Calculated properties

* orthorhombic Ga2 Hf1 Ta3 [Fmm2, orthorhombic]: Ziman's formula (on r2SCAN's electron-phonon coupling, with PBEsol's spin-orbit correction) r2SCAN phonon-limited temperature coefficient of resistivity α at 300 K with any correction for spin-orbit coupling 0.351 % per K
* hexagonal N6 Ta5 [P6₃/mcm, hexagonal], (0001) face: PBEsol vacuum work function 3.7 eV
* triclinic Ag2 Ge1 Hg1 S1 Te3 [P1, triclinic]: r2SCANh calculated lowest direct bandgap 0.87 eV, bandgap calculated with spin–orbit coupling (SOC) 0.72 eV, crystallographic density D_x 6.33 g cm⁻³, E_hull (compound itself excluded from the hull) 28 meV/atom
* triclinic Cu1 Gd3 O6 [P-1, triclinic], temperature: 300: r2SCAN+U (remark: without scattering by spins) lattice thermal conductivity along the most conductive direction at 300 K (BTE, r2SCAN+U) 3.68 W/(m K), directionally averaged isotopically pure lattice thermal conductivity κ_lat at 300 K from the Boltzmann transport equation with r²SCAN+U 3.37 W/(m K), κ_ph,a (300 K, r2SCAN+U BTE) 3.59 W/(m K), b-axis lattice thermal conductivity κ_l at T = 300 K from Boltzmann transport theory at the r²SCAN+U level 3.56 W/(m K), κ_L along c at 300 K (r2SCAN+U, phonon BTE) 2.99 W/(m K)
* orthorhombic Al1 Hf1 Mo1 [Cmcm, orthorhombic]: r²SCAN hyperbolic bandwidth 0.00 eV, chroma 4, CIELAB L* 80.5, colour coordinate a* 1, colour coordinate b* 4, smallest eigenvalue of the plasma frequency tensor 3.23 eV
* orthorhombic Na2 O7 Si2 Zn2 [Ama2, orthorhombic]: r²SCAN a-axis lattice thermal conductivity at 300 K (r2SCAN, phonon BTE) 2.61 W/(m K), lattice thermal cond. κ_latt ∥ b (T = 300 K, r2SCAN, Boltzmann eq.) 2.17 W/(m K), κ_L,c(300 K) from DFT (r2SCAN) + phonon BTE 2.98 W/(m K), Λ at κ_cum/κ_L = 0.5 (r2SCAN phonon BTE, 300 K) 25.8 nm, κ_L (avg., isotopically pure, 300 K, r2SCAN-BTE) 2.60 W/(m K), four-phonon (4ph) share of scattering among the phonons responsible for heat transport at 300 K from the Peierls–Boltzmann equation in r2SCAN 15.8 %
* Pt9In2Pb [P4/mmm]: r²SCAN formation energy per atom -0.3 eV atom⁻¹
* monoclinic In6 Se7 [P2₁/m, monoclinic]: Boltzmann equation in r2SCAN average relative linewidth ⟨Γ/ω⟩ at 300 K from the r2SCAN phonon Boltzmann equation 8.97 %
* KZn4P3 [R-3m]: DD-r2SCANH with spin-orbit coupling calculated energy gap 1.3 eV
* cubic zinc nitride: HSE06 smallest HSE06 direct gap between the first and second conduction bands near the band edge (up to 5 eV) 2.26 eV
* Cu7Ag [Fm-3m]: r²SCAN electron–phonon coupling constant times mean square phonon energy 50 meV², Allen-Dynes logarithmic average frequency ω_ln (r2SCAN, any SOC correction included) 16.7 meV
* rhombohedral As2 Ba1 Ga2 O7 [R32, rhombohedral]: r²SCAN compression modulus 66 GPa
* orthorhombic EuAl₂S₄ (europium thioaluminate) [Fddd, orthorhombic]: HSE06 calculated energy gap 2.9 eV
* antifluorite Ag2Te [Fm-3m]: r2SCAN+rVV10 crystallographic density D_x 7.77 g cm⁻³, E_hull (compound itself excluded from the hull) 65 meV/atom, cohesive energy (E_coh) 2.96 eV atom⁻¹, electronic density of states at the Fermi level N(E_F) 0.00 per eV per atom; vs experimental value: density = 8 g/cm³ (β, cubic, X-ray); Ag2Te (P21/c): cohesive energy = 2.82 eV per atom (heats of formation)
* CuCo4S8 [F-43m]: r²SCAN compression modulus 86 GPa
* ScGaO3 [Pna21]: DD-RSH-CAM with spin-orbit coupling calculated energy gap 6.7 eV
* monoclinic Ir1 La4 O7 [C2/m, monoclinic]: Meep, on r2SCAN wire-grid PER at 248 nm 11.7 dB, wire-grid transmittance T at λ = 248 nm 66 %
* hexagonal Ge1 N2 Sc3 [P6₃/mmc, hexagonal]: r²SCAN 300 K resistivity of 8-nm-wide square nanowires from r2SCAN, corrected for spin-orbit interaction where applicable 40.7 micro-ohm cm, Drude relaxation time at 300 K (r2SCAN, with any spin-orbit correction) 11.1 fs, r2SCAN Ziman electron-phonon resistivity at 77 K, SOC-corrected where applicable 6.84 micro-ohm cm, ħω_p (r²SCAN) 3.64 eV, r2SCAN phonon-limited temperature coefficient of resistivity α at 300 K with any correction for spin-orbit coupling 0.356 % per K, maximum-to-minimum directional resistivity ratio from r2SCAN with any spin-orbit coupling correction 9.51
* cubic Rh1 Sb1 Se1 [P2₁3, cubic]: PBEsol, with HSE06's band energies (remark: not converged) τ_m (holes) 79 fs, hole mobility μ_h along the most favorable axis, calculated with full matrix elements 400 cm²/(V s), weighted hole mobility μ(m*_DOS/m_e)^(3/2) 550 cm²/(V s)
* tetragonal Hg4 Mg1 Te5 [I-4m2, tetragonal]: HSE06 (remark: k-mesh untested) lattice thermal conductivity κ_a at 300 K (Boltzmann transport, HSE06 hybrid functional) 1.15 W/(m K), lattice thermal conductivity κ_b at 300 K from HSE06 BTE calculations 1.15 W/(m K), c-axis κ_l at T = 300 K obtained by solving the BTE at the HSE06 level 0.87 W/(m K), average isotopically pure lattice thermal conductivity at 300 K (BTE, HSE06) 1.06 W/(m K), phonon thermal conductivity in the direction of highest conductivity at 300 K from HSE06 Boltzmann transport calculations 1.15 W/(m K)
* monoclinic Al2 Mo3 Si4 [C2, monoclinic]: r²SCAN clean-limit λ_L (r2SCAN, SOC-corrected where applicable) 89 nm, intrinsic coherence length ξ_0 (r²SCAN, SOC-corrected where applicable) 408 nm, electron–phonon coupling constant times mean square phonon energy (r2SCAN, including any spin–orbit correction) 444 meV², Allen-Dynes logarithmic average frequency ω_ln (r2SCAN, any SOC correction included) 29.5 meV
* rhombohedral I2 Se1 Th2 [R-3m, rhombohedral]: rev-vdW-DF2 magnetization M 0.0 μ_B/atom
* tetragonal Ag2 Ca1 O4 [I4₁/a, tetragonal]: r²SCAN crystallographic density D_x 5.99 g cm⁻³, E_hull (compound itself excluded from the hull) -61 meV/atom, cohesive energy (E_coh) 3.85 eV atom⁻¹
* Ba2HfO4 [I4/mmm]: HSE06 magnetization M 0.0 μ_B/atom
* monoclinic Br2 Cu1 Rb1 [C2/c, monoclinic]: HSE06 calculated lowest direct bandgap 3.57 eV
* rhombohedral Ba2 C6 Ca1 N6 O6 [R-3, rhombohedral], gap: own, wavelength: 193, period: 100, width: 30, height: 150: r2SCAN, with independent particles thin-film refractive index (n) at λ = 193 nm 1.58, extinction coefficient k of the film at 193 nm 1.06
* orthorhombic Ba1 Ge2 Pd1 [Pmmn, orthorhombic]: r2SCAN+rVV10 volume per atom 24 Å³ per atom
* trigonal Ba1 La4 O15 Ti4 [P3c1, trigonal]: HSE06 calculated lowest direct bandgap 4.66 eV, crystallographic density D_x 6.18 g cm⁻³, E_hull (compound itself excluded from the hull) 29 meV/atom; vs experimental value: Ba1 La4 O15 Ti4 (P-3c1): band gap = 3.85 eV (powder, diffuse reflectance onset)
* cation-ordered wurtzite Zn₃WN₄: r²SCAN r2SCAN-BTE phonon thermal conductivity at 300 K, maximised over all directions 41.21 W/(m K)
* orthorhombic O1 Sb3 Sr3 Ta1 [Pnma, orthorhombic]: r2SCAN+rVV10 Λ at κ_cum/κ_L = 0.5 (r2SCAN phonon BTE, 300 K) 25.1 nm, four-phonon (4ph) share of scattering among the phonons responsible for heat transport at 300 K from the Peierls–Boltzmann equation in r2SCAN 6.1 %
* hexagonal B4 Ta1 Y1 [P6/mmm, hexagonal]: r²SCAN hyperbolic bandwidth 0.00 eV, chroma 3, CIELAB L* 77, colour coordinate a* 1, colour coordinate b* 3, smallest eigenvalue of the plasma frequency tensor 3.69 eV
* monoclinic As1 Ni1 Ta2 [P2₁/m, monoclinic]: PBEsol magnetization M 0.0 μ_B/atom